DFT results

| formula | space group | case | functional | result | experiment |
|---|---|---|---|---|---|
| hexagonal CdS | P6₃mc, no. 186 | +0.5% isotropic strain within the (10-10) plane | PET-MAD-S 1.6+D3(BJ) (machine-learned potential) | volume 25.1 Å3/atom | unstrained CdS (F-43m): volume = 24.81 Å³/atom (diffraction) |
| CrTiSiN | R3m | +1% biaxial strain in the (0001) plane | MACE-MPA-0 (machine-learned potential) | strain energy per atom 1.609 meV/atom; average in-plane normal stress (+ tensile, − compressive) 2.264 GPa | - |
| orthorhombic Ta₂CN | Imm2, no. 44 | - | PET-OMat-S (machine-learned potential) | ΔE_f -0.80 eV/atom | - |
| YSc2Al3N6 | Cm | - | PBEsol | ρ_calc 4.532 g/cm^3; mean NN distance 2.085 Å; unit-cell edge length a 16.00 Å; unit-cell edge length b 3.073 Å; lattice constant c 5.410 Å; β (conventional cell) 108.7 ° | - |
| monoclinic Si₄GeC₂Sn | Pm, no. 6 | +4.5% (100) biaxial strain, out-of-plane dimension fixed | PBEsol | theoretical bandgap energy 0.00 eV | - |
| Mg2Cd4SeTe5 | Pmm2 | - | PBEsol | reciprocal of the direction-averaged inverse hole effective mass 0.237 m_e; Hill-averaged shear modulus G_H 13.29 GPa; Young's modulus E in the Hill approximation 35.99 GPa; ν_VRH 0.355; longitudinal sound velocity v_l (polycrystalline) 3.395 km s⁻¹ | - |
| Pb2Si4CGe5 | P3m1 | at 3 GPa | LDA | mean density of states in a window of roughly ±0.4 eV centred on E_F 0.355 states/eV per atom | - |
| orthorhombic In₂AsSb | Pmn2₁, no. 31 | - | PBEsol | ρ_calc 5.647 g/cm^3; mean NN distance 2.681 Å; unit-cell edge length a 4.461 Å; unit-cell edge length b 8.948 Å; lattice constant c 6.281 Å; average nearest-neighbor distance at the 4-coordinate In site 2.733 Å | - |